r²SCAN gives Sr3Ni7N4 (No. 71) a volume of 15.8 Å3/atom.
r²SCAN predicts that TaZn3 (No. 221) has a formation energy of -0.11 eV per atom.
HSE predicts that xenotime-type ScAsO4 has a net spin moment of 0.00 μB per atom.
r2SCAN+U gives CsCu(SO4)2 (C2/m) a net spin moment of 0.00 μB per atom.
r²SCAN gives Ti4GaC2 (No. 63) (remark: −3.33 eV on another face) a F adsorption energy (r2SCAN) of -2.649 eV.
r2SCAN0 gives Ca16Zr15TiO48 (P-1) a calculated energy band gap of 6.29 eV.
HSE gives Ca6N2Te3 (No. 167) a calculated direct gap Eg^dir of 2.85 eV and a calculated energy gap including spin-orbit interaction of 2.77 eV.
HSE gives distorted perovskite SrHfS3 a calculated energy band gap of 2.32 eV.
r²SCAN predicts that MnZn (Fd-3m) has a volume of 13.9 Å3/atom. Measurements on MnZn (Pm-3m) find a volume of 14.47 Å³/atom (diffraction).
PBE0 predicts that orthorhombic LaScO3 has a formation energy of -3.71 eV per atom.
r²SCAN gives MgSiO3 post-perovskite (No. 63) a formation energy of -2.83 eV per atom. In experiments on MgSiO3 (enstatite, Pbca), the formation enthalpy is -3.2107 eV/atom (298 K).
r²SCAN predicts that Zr2ZnIn3 (No. 109) has a formation energy of -0.40 eV per atom.